| Crystal | Space group | System | Theory | Volume [Å³/atom] | measured |
|---|---|---|---|---|---|
| Ba2Pb | Pnma | - | PBE | 46.4 | - |
| ScGaTe3 | P3m1 | - | LDA | 30.1 | - |
| rhombohedral perovskite NbKO3 | - | +1% isotropic strain within the (0001) plane | CHGNet 0.3.0 (machine-learned potential) | 13.9 | unstrained NbKO3 (P4mm): volume 12.98 Å³/atom (diffraction) |
| Nb3Sn | Pm-3m | -0.5% biaxial strain in the (111) plane | PW91 | 18.9 | unstrained Nb3Sn (Pm-3n): volume 18.42 Å³/atom (diffraction) |